First-principles data

According to v2-sregTM, IrNi5 (space group P-62m) (at 16 GPa) has a net moment of 0.6 μB/atom.

At the SOGGA level, Pb2SnSi3C6 (space group #1) shows a density of states within about 0.4 eV of the Fermi level of 0.157 states/eV per atom.

According to r²SCAN+SOC, ZrPo (space group #194) (remark: doubtful: the average over energy may be far from the value at the Fermi level itself, and can even change the other way) has a density of states within about 0.2 eV of the Fermi level of 0.310 states/eV per atom.

According to BEEF-vdW, Hf4Ni3Au intermetallic (space group #6) has a density of states within about 0.2 eV of the Fermi level of 0.725 states/eV per atom.

According to PBEsol+D3(BJ), tetragonal BiOBr (space group #129) has a hole mass (harmonic mean over directions) of 1.021 m_e.

According to r²SCAN, the titanium palladium silicide TiPdSi (space group #186) has an energy of formation of -0.8 eV/atom.

According to HSE, Hf3Ti3GeSi2 (space group #189) has a volume of 17 Å³/atom.

At the GGA-PBEsol level, Sr4Sc2C (space group I41/amd) (remark: doubtful: a missing or small moment may come from starting with too little spin, or none) shows a density of states within about 0.4 eV of the Fermi level of 2.068 states/eV per atom.

At the WC level, the titanium nickel silicide TiNi2Si6 (space group #164) (under biaxial strain of -3% in the (0001) plane) shows a density of states within about 0.2 eV of the Fermi level of 0.381 states/eV per atom.

In experiments on VPd2 (Immm), the volume is 14.18 Å³/atom (diffraction). According to MEAM (force field), VPd2 intermetallic (space group #71) has a volume of 14 Å³/atom.

According to GGA-PBEsol, PtAl4Pb intermetallic (space group #123) has an energy of formation of -0.3 eV/atom.

At the PET-OMat-S (machine-learned potential) level, TiNb2NiCu6 intermetallic (space group #99) shows an energy of formation of 0.0 eV/atom.

At the r²SCAN level, the scandium silicide Sc2Si3 (space group #71) shows an energy of formation of -0.7 eV/atom.

At the SevenNet-0 (machine-learned potential) level, W4GaTe4Se4 (space group F-43m) shows a lowest optical phonon at the zone centre (negative if imaginary) of 34.50 cm⁻¹.

At the PBEsol+U level, a two-dimensional (2D) nanosheet of zinc chloride ZnCl2 (both in-plane lattice constants changed by +0.75%) (remark: without LO-TO splitting) shows a top optical phonon of 275 cm-1.

At the GGA-PBEsol level, TiFe4In (space group F-43m) (+2.4% biaxial strain in the (111) plane, other dimensions held) (remark: doubtful) shows an energy relative to the unstrained cell of 17.58 meV/atom and a mean in-plane stress, positive in tension of 8.795 GPa.

At the HISS level, FePt2Ni intermetallic (space group #47) shows a volume of 14 Å³/atom.

According to rigid-ion Morse (force field), the nickel chromium titanium oxide NiCr2TiO6 (space group #146) has a lowest optical phonon at the zone centre (negative if imaginary) of 198.8 cm⁻¹.

At the GGA-PBEsol level, Sr2AlNbO6 (space group Fm-3m) (+2.25% biaxial strain in the (111) plane) (remark: doubtful: the result may have an error that comes from the set-up or the analysis) shows a hole mass (harmonic mean over directions) of 1.216 m_e.

According to HSE06+D3(BJ), C10H24P2O4 (space group #12) has a computed band gap of 4.9 eV.

At the HSEsol level, Rb2SeI6 (space group #225) shows a Poisson's ratio (Hill average) of 0.292, a longitudinal speed of sound in a polycrystal of 2.115 km/s, a transverse speed of sound in a polycrystal of 1.145 km/s and an elastic Debye temperature of 111.4 K.

According to r²SCAN, the cadmium mercury telluride CdHg3Te4 (space group #121) (under biaxial strain of +2% in the (100) plane, other dimensions fixed) has a mean distance to the nearest neighbour of 2.881 Å, a shortest distance from Hg to its first shell of neighbours of 2.884 Å and a longest distance from Hg to its first shell of neighbours of 2.885 Å.

Experimentally, In0.8Ga0.2As (alloy, zinc blende, F-43m) has a band gap of 0.55 eV (film, 77 K, photoluminescence). At the HSE level, the indium gallium arsenide In4GaAs5 (space group #82) (with the lattice vectors of In4GaP5) shows a computed band gap of 1.2 eV.

According to r²SCAN, the zirconium tantalum silicide Zr7TaSi8 (space group #8) has a volume of 17 Å³/atom.

In the lab, unstrained Gd2C (anti-CdCl2-type layered rhombohedral, R-3m) shows a saturation moment per atom of 5.2 μB (single crystal, 2 K, vibrating sample magnetometry). According to r²SCAN, the gadolinium carbide Gd2C (space group #166) (-3% [0001] uniaxial strain, lateral dimensions fixed) has a net moment of 5.2 μB/atom.

According to GAM, Ti3Pd4 intermetallic (space group #139) has a density of states within about 0.2 eV of the Fermi level of 0.948 states/eV per atom.

At the GGA-PBEsol level, Hf2ReRh intermetallic (space group #123) (remark: doubtful) shows a mean Fermi velocity of 4.620 10⁵ m/s.

According to SevenNet-l3i5 (machine-learned potential), Ti3WCo2Ge3 (space group Amm2) has a volume of 15 Å³/atom.

According to HSE12s, C10H10Cl2CdN6O2 (space group P-1) (at 3 GPa) has a computed smallest direct gap of 3.689 eV.

At the HSE level, the titanium tantalum chromium silicide Ti4TaCrSi4 (space group #156) (remark: doubtful) shows a volume of 18 Å³/atom.

According to vdW-DF2, NaCu2LaP2 (space group P-3m1) has an energy of formation of -0.8 eV/atom.

At the GLLB-SC level, C8H12N4 (space group #2) ([001] axis strained uniaxially by -1.2%) shows a computed band gap of 5.1 eV.